{"compound": "tantalum disulfide", "system": "ultrathin sheet", "method": "DFT (r2SCAN)", "remark": "without LO-TO splitting", "ω_max(Γ) [1/cm]": 399}
{"compound": "LaCu3Pt2", "space_group": "P6/mmm", "system": "[1-100] axis strained uniaxially by +0.8%", "method": "DFT (r2SCAN)", "mean strain normal to the load axis [%]": -0.261}
{"compound": "Cs2Te", "space_group": "Fdd2", "method": "DFT (PBEsol)", "volume per atom [Å^3/atom]": 53.3}
{"compound": "α-tin monoxide", "system": "(001) in-plane biaxial strain of -2.4%", "method": "PBE+D3", "electronic density of states near the Fermi level (within about 0.2 eV) [states/eV per atom]": 0.045, "strain energy per atom [meV atom⁻¹]": 10.84, "average in-plane stress (tensile positive) [GPa]": -4.042}
{"compound": "W3MoGe3Si5", "space_group": "Cm", "system": "-1.6% uniaxial strain along [001]", "method": "DFT (PBE)", "volume per atom [Å^3/atom]": 14.2}
{"compound": "BYNO", "space_group": "Fm-3m", "system": "+1.5% [111] uniaxial strain, lateral dimensions fixed", "method": "DFT (PBE)", "εs": 98.2, "experimental value": "unstrained Ba2YNbO6 (Fm-3m): static permittivity = 29 (ceramic, 300 K, at 4.9 GHz)"}
{"compound": "manganese gallium nitride", "space_group": "Pm-3m", "system": "ferromagnetic configuration", "method": "DFT (r2SCAN)", "electronic density of states near the Fermi level (within about 0.4 eV) [states/eV per atom]": 0.830, "spin polarisation near the Fermi level [%]": -23.14, "maximum atom-resolved spin moment [μ_B]": 2.674, "experimental value": "Mn3GaN (cubic, Pm-3m): ordered moment = 2.34 μB (for Mn, 4.2 K)"}
{"compound": "LaYSc2O6", "space_group": "P-3m1", "system": "+3% (10-10) biaxial strain, out-of-plane dimension fixed", "method": "DFT (PBE)", "electron effective mass [mₑ]": 1.02}
{"compound": "SnGeS4", "space_group": "I-4", "method": "DFT (PBEsol)", "unit-cell edge length a [angstrom]": 5.691, "lattice constant c [angstrom]": 9.420, "mass density [g/cm3]": 3.478, "average nearest-neighbor distance [angstrom]": 2.262}
{"compound": "tantalum arsenide", "space_group": "P63/mmc", "method": "DFT (PBEsol)", "remark": "doubtful: it includes the strain energy of another functional's geometry", "ΔEf [eV atom⁻¹]": -0.50}
{"compound": "LaRhSi3", "space_group": "I4mm", "system": "+2.4% shear deformation between [100] and [001]", "method": "DFT (PBEsol)", "lowest zone-center optical phonon frequency (negative if imaginary) [1/cm]": 128.7}
{"compound": "MnSnNP", "space_group": "P3m1", "method": "DFT (PBEsol)", "volume per atom [Å^3/atom]": 16.1}
{"compound": "HgZnS2", "space_group": "P63mc", "system": "[11-20] axis strained uniaxially by +2.4%", "method": "DFT (r2SCAN)", "unit-cell edge length a [angstrom]": 3.959, "lattice constant c [angstrom]": 13.20, "mass density [g/cm3]": 6.015, "average nearest-neighbor distance [angstrom]": 2.389, "d_min(Zn–first shell) [angstrom]": 2.321, "distance from zinc to the furthest atom in its first coordination sphere [angstrom]": 2.416}
{"compound": "RbSbF6", "space_group": "R-3", "method": "DFT (PBEsol)", "remark": "without LO-TO splitting", "ω_max(Γ) [1/cm]": 633}
{"compound": "HfZrTi2Si8", "space_group": "Cm", "system": "-0.5% biaxial strain in the (001) plane", "method": "DFT (PBE)", "distance from silicon to the furthest atom in its first coordination sphere [angstrom]": 2.803, "lattice strain perpendicular to the (001) planes [%]": 0.367}
{"compound": "PbC11", "space_group": "P-6m2", "method": "DFT (LDA)", "electronic density of states near the Fermi level (within about 0.4 eV) [states/eV per atom]": 0.101}
{"compound": "In2GaAs3", "space_group": "P3m1", "system": "on the lattice of In2GaP3", "method": "PBE+SOC", "remark": "doubtful: the gap is so narrow that the bands may be crossed or inverted", "theoretical minimum direct band gap [eV]": 0.068}
{"compound": "YV3B4O12", "space_group": "R32", "method": "PBE+U", "maximum atom-resolved spin moment [μ_B]": 1.900}
{"compound": "Ti3VO8", "space_group": "Immm", "system": "-0.5% uniaxial strain along [010]", "method": "DFT (PBE)", "remark": "doubtful", "electronic density of states near the Fermi level (within about 0.4 eV) [states/eV per atom]": 0.279, "spin polarisation near the Fermi level [%]": 90.28}
{"compound": "W3Mo5N8", "space_group": "P-3m1", "system": "-3% biaxial strain in the (0001) plane, other dimensions held", "method": "PET-OMAD-S (machine-learned potential)", "strain energy per atom [meV atom⁻¹]": 47.87, "average in-plane stress (tensile positive) [GPa]": -27.87}
{"compound": "YAlSi2O7", "space_group": "C2", "method": "DFT (PBEsol)", "volume per atom [Å^3/atom]": 10.9}
{"compound": "CdHgSe2", "space_group": "P3m1", "system": "(11-20) in-plane biaxial strain of -1.5%", "method": "PET-MAD-S 1.6 (machine-learned potential)", "remark": "without LO-TO splitting", "ω_max(Γ) [1/cm]": 184}
{"compound": "antiperovskite Fe3NiN", "method": "RPBE", "total DOS at the Fermi energy [states/eV per atom]": 0.955, "spin polarisation near the Fermi level [%]": -47.84, "maximum atom-resolved spin moment [μ_B]": 2.289}
{"compound": "CSi3O8", "space_group": "C2/m", "method": "DFT (PBEsol)", "hole effective mass (harmonic mean over directions) [mₑ]": 1.445}
{"compound": "In2AlN3", "space_group": "P3m1", "method": "DFT (PBE)", "G_VRH [GPa]": 63.19, "Hill-averaged Young's modulus [GPa]": 164.7, "elastic constant C11 [GPa]": 235.8, "elastic constant C12 [GPa]": 91.35, "elastic constant C13 [GPa]": 78.10}
{"compound": "cuprite (copper(I) oxide)", "system": "(001) in-plane biaxial strain of -0.75%", "method": "GW (G0W0 from PBE)", "theoretical electronic band gap [eV]": 1.12, "experimental value": "unstrained Cu2O (cuprite, Pn-3m): band gap = 2.1 eV"}
{"compound": "GeSi2N4", "space_group": "Pm", "system": "+1.6% uniaxial strain along [100], other dimensions held", "method": "DFT (LDA)", "theoretical minimum direct band gap [eV]": 3.901}
{"compound": "manganese telluride", "space_group": "P63/mmc", "system": "+2% (0001) biaxial strain, out-of-plane dimension fixed", "method": "DFT (PBEsol)", "mean Fermi velocity ⟨vF⟩ [10⁵ m/s]": 3.248, "maximum atom-resolved spin moment [μ_B]": 3.697, "strain energy per atom [meV atom⁻¹]": 3.518, "average in-plane stress (tensile positive) [GPa]": 1.773, "experimental value": "MnTe (P63/mmc): ordered moment = 4.62 μB (for Mn, at 2 K, by neutron diffraction, on a single crystal)"}
{"compound": "GaAlPSb", "space_group": "P3m1", "method": "PBE+D3", "bulk modulus B [GPa]": 63}
{"compound": "Mg3Zn5O8", "space_group": "Pm", "system": "[001] axis strained uniaxially by +2%", "method": "DFT (PBEsol)", "theoretical electronic band gap [eV]": 1.46}
{"compound": "PdAu3Sn", "space_group": "P3m1", "system": "(0001) in-plane biaxial strain of -0.75%", "method": "DFT (PBE)", "electronic density of states near the Fermi level (within about 0.2 eV) [states/eV per atom]": 0.438, "strain energy per atom [meV atom⁻¹]": 1.024, "average in-plane stress (tensile positive) [GPa]": -1.004}
{"compound": "VW2N3", "space_group": "R32", "system": "R32 atomic arrangement with 42% mixed pairs", "method": "DFT (r2SCAN)", "electronic density of states near the Fermi level (within about 0.4 eV) [states/eV per atom]": 0.471}